formula, space group, system, functional, remark, result, measured
BiSbGeO₅, "Cm, monoclinic", +0.8% uniaxial strain along [001], r²SCAN0, -, mean atomic volume 14 Å³/atom, -
rock-salt AgCl, -, -, GW (G0W0@PBE), -, computed band-gap energy 2.2 eV, "band gap = 3.25 eV (4.2 K, optical absorption)"
Sc3InN4, Pmmm, -1.2% biaxial strain in the (010) plane, HSE12, -, computed band-gap energy 2.2 eV, -
IrRhZnAl, "F4̄3m, cubic", -, PBEsol, -, minimum optical phonon frequency ω_min at the Γ point (imaginary modes negative) 176.1 cm-1; dimensionless electron–phonon coupling λ_el-ph 0.110; electronic mean free path ℓ at room temperature 38.19 nm, -
AlInGaBAs₄, "Pm, monoclinic", at 3 GPa, HSE06, -, a 5.605 Å; b-axis length 3.836 Å; c lattice constant 7.738 Å; density 5.209 g/cc; ⟨d_NN⟩ 2.276 Å; shortest Ga–X distance (X in the first shell) 2.406 Å, -
Pd4PtAg4, I4/mmm, -, EAM (force field), without LO-TO splitting, highest-frequency Γ mode without LO–TO splitting 178 cm-1, -
Ni6CoSb, P-6m2, -, SevenNet-l3i5 (machine-learned potential), -, minimum optical phonon frequency ω_min at the Γ point (imaginary modes negative) 98.90 cm-1, -
IrPt₂Al₂, "P3̄m1, trigonal", at 10 GPa, r²SCAN, -, minimum optical phonon frequency ω_min at the Γ point (imaginary modes negative) 134.4 cm-1, -
Bi₄O₇, "P1̄, triclinic", "+3% biaxial strain in the (100) plane, other dimensions held", HSE06, -, computed band-gap energy 2.2 eV, unstrained Bi4O7 (P-1): band gap = 1.89 eV (optical gap quoted from earlier work)
LaNbO4, I41/amd, -, r²SCAN, -, density 4.969 g/cc; ⟨d_NN⟩ 1.948 Å; a 7.581 Å; c lattice constant 6.880 Å; average bond length from Nb to its 4 closest atoms 1.848 Å, "LaNbO4 (monoclinic, C2/c): density = 5.906 g/cm³ (powder, X-ray density, XRD unit cell)"
OsPt5, Cmmm, -, r²SCAN, -, minimum optical phonon frequency ω_min at the Γ point (imaginary modes negative) 93.32 cm-1, -
HfNbN₂, "P6₃/mmc, hexagonal", on the lattice of HfZrN2, PBEsol, -, computed band-gap energy 0.0 eV, -
AuGaSe₂, "P4₂/m, tetragonal", +1% biaxial strain in the (110) plane, HSE06, -, c lattice constant 6.460 Å; density 5.124 g/cc; ⟨d_NN⟩ 2.430 Å; shortest Se–X distance (X in the first shell) 2.423 Å; distance from Se to its farthest first-shell neighbor 2.450 Å, -
RuCoAl2, Fm-3m, -, LDA, -, mean atomic volume 12 Å³/atom, -
Zn4S3Te, R3m, -, r²SCAN, -, density 4.646 g/cc; ⟨d_NN⟩ 2.363 Å; a 3.942 Å; c lattice constant 38.66 Å; average distance from the Zn site to its 4 nearest neighbors 2.419 Å, -
VCu, "Pmma, orthorhombic", -, PBEsol, -, mean atomic volume 12 Å³/atom, -